DFT results

ScAlN2 (R-3m), neutral Sc vacancy, 28-atom cell / DFT-PBEsol (remark: doubtful: the moment doesn't fit the electron count, so bands are partly filled on this k-mesh) / theoretical widest gap near the Fermi level: 1.117 eV / theoretical gap between filled and empty levels: 0.000 eV
GaBP2 (R3m), neutral vacant boron site (Va_B), 28-atom supercell under +1.6% (0001) biaxial strain ({111} of the parent cubic lattice) / DFT (LDA) (remark: doubtful) / theoretical widest gap near the Fermi level: 0.609 eV
Al5GaP6 (Cm), neutral vacant phosphorus site (Va_P) (site 5 of 6), 36-atom simulation cell / rSCAN (remark: doubtful: the moment doesn't fit the electron count, so bands are partly filled on this k-mesh) / theoretical widest gap near the Fermi level: 0.998 eV / theoretical gap between filled and empty levels: 0.000 eV
AlInSb2 (R3m) / DFT-r2SCAN / theoretical widest gap near the Fermi level: 0.947 eV / theoretical gap between filled and empty levels: 0.947 eV
MoSSe, phosphorus dopant on a sulfur site (P_S) in a sheet, doped with 8.33% phosphorus / HSE06@PBE / theoretical widest gap near the Fermi level: 1.420 eV / theoretical gap between filled and empty levels: 0.406 eV / net spin moment of the cell: 1 μB / largest spin moment on one atom: 0.145 μB
B6C3SeS2, nanosheet / DFT-HSE06 / theoretical widest gap near the Fermi level: 2.148 eV / theoretical gap between filled and empty levels: 2.148 eV
GeSiO4 (C2), nitrogen dopant on an oxygen site (N_O) (site 2 of 5), site fraction 1/24 / revTPSS / theoretical widest gap near the Fermi level: 2.288 eV / theoretical gap between filled and empty levels: 1.632 eV
SnTiS3Se (P3m1), neutral vacant sulfur site (Va_S) (site 2 of 3), biaxially strained by +1.6% in the (0001) plane, cell of 24 atoms / DFT-r2SCAN / theoretical widest gap near the Fermi level: 0.252 eV / theoretical gap between filled and empty levels: 0.000 eV
ZrBaO3 (Cmmm), neutral vacant zirconium site (Va_Zr), biaxially strained by +0.8% in the (110) plane, cell of 30 atoms / DFT-PBEsol / theoretical widest gap near the Fermi level: 3.251 eV / theoretical gap between filled and empty levels: 0.000 eV [experiment: undoped ZrBaO3 (cubic perovskite, Pm-3m): band gap = 4.76 eV (UV-visible transmittance)]
GaAl3O6 (R3), neutral Al-on-Ga antisite, 40-atom cell / DFT (LDA) / theoretical widest gap near the Fermi level: 5.253 eV / theoretical gap between filled and empty levels: 5.253 eV [experiment: GaAl3O6 (alloy, R-3c): band gap = 7.88 eV (film, XPS energy-loss onset)]
SiO2 (Ima2), neutral vacant oxygen site (Va_O) (site 3 of 3), 36-atom simulation cell / HSE06@PBE / theoretical widest gap near the Fermi level: 6.619 eV / theoretical gap between filled and empty levels: 6.619 eV [experiment: undoped SiO2 (amorphous, fused silica): band gap = 9.0 eV (298 K)]
InGaAl2O6 (Cm), neutral In-on-Al antisite (site 2 of 2), 30-atom cell / HSE06@PBE / theoretical widest gap near the Fermi level: 4.287 eV / theoretical gap between filled and empty levels: 4.287 eV